DFT (r2SCAN) gives MnFe2PtPd8 (Pmm2) a density of states within about 0.4 eV of the Fermi level of 0.602 states/eV per atom, a spin polarisation near the Fermi level of -32.28 % and a largest spin moment on one atom of 4.085 μB. DFT (PBEsol) predicts that orthorhombic Ag9InSnBi (Amm2, orthorhombic) (+0.75% uniaxial strain parallel to [100]) has a density of states within about 0.4 eV of the Fermi level of 0.287 states/eV per atom, an energy relative to the unstrained cell of 0.131 meV/atom and a uniaxial stress, positive in tension of 0.374 GPa. LAK predicts that Ta3AlC2 MAX phase (+1.2% biaxial strain parallel to (0001)) has a density of states within about 0.4 eV of the Fermi level of 0.185 states/eV per atom. DFT (PBEsol) gives hexagonal Co2PtNiAs2 (P-62m, hexagonal) (remark: doubtful) a density of states within about 0.4 eV of the Fermi level of 0.731 states/eV per atom. DFT (PBEsol) gives cubic Pa3Sb4 (I-43d, cubic) (-0.5% uniaxial strain parallel to [110]) a density of states within about 0.4 eV of the Fermi level of 2.132 states/eV per atom, an energy relative to the unstrained cell of 0.224 meV/atom and a uniaxial stress, positive in tension of -0.606 GPa. DFT (r2SCAN) predicts that cubic V3Sb7 (Im-3m, cubic) has a density of states within about 0.4 eV of the Fermi level of 0.781 states/eV per atom. LAK gives orthorhombic MnFe2Pt3Ni6 (Pmm2, orthorhombic) (+2.4% biaxial strain parallel to (100)) a density of states within about 0.4 eV of the Fermi level of 0.438 states/eV per atom, a spin polarisation near the Fermi level of -37.56 % and a largest spin moment on one atom of 3.856 μB. DFT (LDA) gives orthorhombic AlB2As3 (Cmc2_1, orthorhombic) (under 16 GPa pressure) a density of states within about 0.4 eV of the Fermi level of 0.053 states/eV per atom. DFT (PBE) predicts that orthorhombic NdLaCo10 (Pmmm, orthorhombic) (-0.5% biaxial strain parallel to (100)) (remark: doubtful) has a density of states within about 0.4 eV of the Fermi level of 2.225 states/eV per atom and a spin polarisation near the Fermi level of -14.40 %. DFT (PBE) predicts that cubic La3MnBr3 (Pm-3m, cubic) ((110)-layered antiferromagnetic order) has a density of states within about 0.4 eV of the Fermi level of 0.839 states/eV per atom, a largest spin moment on one atom of 3.154 μB and an energy relative to the ferromagnetic start of -136.3 meV per Mn atom. DFT (r2SCAN) predicts that trigonal MnZnO2 (P3m1, trigonal) (spin-polarized, FM) has a density of states within about 0.4 eV of the Fermi level of 0.045 states/eV per atom, a spin polarisation near the Fermi level of 76.53 % and a largest spin moment on one atom of 4.006 μB. DFT (PBE) predicts that monoclinic ZrSn3S6Te2 (Cm, monoclinic) (+2.4% biaxial strain parallel to (001)) has a density of states within about 0.4 eV of the Fermi level of 0.230 states/eV per atom and a mean in-plane stress, positive in tension of 0.858 GPa. revPBE predicts that orthorhombic MnBi (Cmcm, orthorhombic) has a density of states within about 0.4 eV of the Fermi level of 0.483 states/eV per atom, a spin polarisation near the Fermi level of -5.71 % and a largest spin moment on one atom of 3.791 μB. When MnBi (low-temperature phase (LTP), P63/mmc) is measured, the ordered moment is 3.8 μB (for Mn, low temperature, approximate, neutron scattering). PBE+D3(BJ) predicts that trigonal Mo3ReS7Se (P3m1, trigonal) (+1% biaxial strain parallel to (0001)) (remark: doubtful) has a density of states within about 0.4 eV of the Fermi level of 0.274 states/eV per atom and a spin polarisation near the Fermi level of 18.18 %. rev-vdW-DF2 predicts that alpha-AgF2 (Pbca, orthorhombic) has a density of states within about 0.4 eV of the Fermi level of 0.573 states/eV per atom. PBE+D3(BJ) predicts that orthorhombic AlB6N6Sb (Fmm2, orthorhombic) has a density of states within about 0.4 eV of the Fermi level of 0.109 states/eV per atom. vdW-DF-cx predicts that TaCr2 (P63/mmc) (at 15 GPa) has a density of states within about 0.4 eV of the Fermi level of 0.907 states/eV per atom. rev-vdW-DF2 gives Ti4STe7 (P3m1) (on the lattice of Mo4STe7) a density of states within about 0.4 eV of the Fermi level of 0.852 states/eV per atom. rev-vdW-DF2 predicts that Ni11Ge2Se4 (P4mm) has a density of states within about 0.4 eV of the Fermi level of 0.691 states/eV per atom. DFT (r2SCAN) gives orthorhombic SrAl3Ga (F222, orthorhombic) a density of states within about 0.4 eV of the Fermi level of 0.228 states/eV per atom. DFT (r2SCAN) predicts that rock-salt CuO has a density of states within about 0.4 eV of the Fermi level of 0.719 states/eV per atom. rVV10 gives orthorhombic HfGeTi2Se8 (Pmm2, orthorhombic) a density of states within about 0.4 eV of the Fermi level of 0.373 states/eV per atom. DFT (PBE) gives hexagonal Zr5CuPb3 (P6_3/mcm, hexagonal) (+1% biaxial (0001) strain at constant perpendicular cell length) a density of states within about 0.4 eV of the Fermi level of 0.800 states/eV per atom, an energy relative to the unstrained cell of 3.571 meV/atom and a mean in-plane stress, positive in tension of 2.468 GPa. PBE+D3(BJ) predicts that trigonal HfWS2Se2 (P3m1, trigonal) (under 1 GPa pressure) has a density of states within about 0.4 eV of the Fermi level of 0.192 states/eV per atom. PBE+D3(BJ) gives trigonal WMo2ReS8 (P3m1, trigonal) (+3.6% biaxial (0001) strain at constant perpendicular cell length) a density of states within about 0.4 eV of the Fermi level of 0.245 states/eV per atom, a spin polarisation near the Fermi level of 14.93 %, a largest spin moment on one atom of 0.347 μB, an energy relative to the unstrained cell of 26.76 meV/atom and a mean in-plane stress, positive in tension of 7.019 GPa. DFT (PBE) predicts that monoclinic HfPt3SSe7 (Pm, monoclinic) has a density of states within about 0.4 eV of the Fermi level of 0.177 states/eV per atom. DFT (PBEsol) predicts that tetragonal Ba2YCu3O8 (P4/mmm, tetragonal) (+2% biaxial (001) strain at constant perpendicular cell length) has a density of states within about 0.4 eV of the Fermi level of 0.559 states/eV per atom, an energy relative to the unstrained cell of 10.63 meV/atom and a mean in-plane stress, positive in tension of 7.073 GPa. DFT (PBE) gives L10 CoPt ((100)-layered antiferromagnetic order) a density of states within about 0.4 eV of the Fermi level of 1.556 states/eV per atom, a largest spin moment on one atom of 1.766 μB and an energy relative to the ferromagnetic start of 108.1 meV per Co atom. Experiment gives CoPt (P4/mmm) an ordered moment of 1.7 μB (for Co, on a powder). DFT (PBEsol) gives Chevrel-phase NaMo6Se8 (-2.4% biaxial strain parallel to (0001)) a density of states within about 0.4 eV of the Fermi level of 0.528 states/eV per atom, an energy relative to the unstrained cell of 7.399 meV/atom and a mean in-plane stress, positive in tension of -2.437 GPa. PBE+D3(BJ) predicts that orthorhombic Te (Cmmm, orthorhombic) has a density of states within about 0.4 eV of the Fermi level of 0.581 states/eV per atom and an energy relative to the P3121 structure of 24.24 meV/atom. DFT (PBEsol) gives trigonal CuCo (P-3m1, trigonal) a density of states within about 0.4 eV of the Fermi level of 0.680 states/eV per atom and a largest spin moment on one atom of 1.637 μB. DFT (PBEsol) predicts that rhombohedral ScTaC2 (R-3m, rhombohedral) has a density of states within about 0.4 eV of the Fermi level of 0.159 states/eV per atom.